Simulation summary

r²SCAN gives monoclinic FeCo2Pt5Ni2 in No. 10 a bulk modulus B of 230 GPa.

HSE predicts that Sb2SSe2 in Cc (remark: doubtful: it includes the strain energy of another functional's geometry) has a formation energy from the elements of -0.12 eV atom⁻¹.

r²SCAN gives hexagonal CaInSb in No. 194 (at 2 GPa) an atomic volume of 27.4 A^3/atom.

DFT-LDA predicts that hexagonal K2NbVS4 in No. 187 has a calculated Eg^dir of 0.471 eV.

HSE predicts that HgGeTe in Pmn21 (on the lattice of HgGeSe) has a calculated band gap of 0.00 eV.

r²SCAN gives orthorhombic Sr3VN3 in No. 63 (remark: doubtful) an orientationally averaged effective hole mass (harmonic average) of 2.271 m_e.

HSE gives W2AuSe4 in Fd-3m (remark: doubtful: the cells may be in different spin or electronic states, so their differences needn't come from the stated change) an atomic volume of 21.5 A^3/atom.

HSE predicts that orthorhombic Ce2PdPt5Al4 in No. 65 (at the lattice parameters of Ca2PdPt5Al4) has a calculated band gap of 0.00 eV.

DFT-LDA gives rhombohedral MnFe2Al4 in No. 166 (at 5 GPa) (remark: doubtful) a total magnetic moment per atom of 0.00 μB/atom.

MS0 predicts that orthorhombic CdPbMg2O4 in No. 25 has a strong-absorption onset (α = 10 μm⁻¹) of 2.621 eV, a R at 589 nm of 16.79 %, a 589 nm refractive index of 2.389, a 589 nm extinction coefficient of 0.017, a 193 nm refractive index of 1.776 and a 193 nm extinction coefficient of 1.106.

PBEsol+DMFT predicts that cubic CoN (cobalt mononitride) in No. 216 ((110) plane strained biaxially by +2%, remaining dimensions unchanged) has a largest paramagnetic-state d-shell local moment at long times of 0.359 Bohr magnetons, a largest unscreened (instantaneous) d-shell local moment of 1.682 Bohr magnetons and a m*/m_band of 1.543.

GGA-PBEsol gives orthorhombic ordered HfSn0.5Ge0.5O4 in No. 59 an orientationally averaged effective hole mass (harmonic average) of 1.694 m_e and a ΔE vs. Immm order of 27.76 meV/atom.

Experimentally, CO2 (Pa-3) has a volume of 14.82 Å³/atom (150 K, diffraction). rVV10 predicts that orthorhombic CO2 (carbon dioxide) in No. 62 (relaxed from Pnma) (remark: doubtful: two programs disagree under rVV10) has an atomic volume of 14.0 A^3/atom.

GGA-PBEsol predicts that tetragonal Ag2CoSnS4 in No. 82 has a maximum local spin moment of 1.904 Bohr magnetons.

GGA-PBEsol gives LaY2Co4Sn2 in C2/m a calculated band gap of 0.00 eV.

As measured, C4Cl6Ge2O4Ru (P21/c) at ambient pressure has a volume of 22.58 Å³/atom (diffraction). HSE06+D3 gives C4Cl6Ge2O4Ru in P21/c (at 3 GPa) an atomic volume of 18.9 A^3/atom.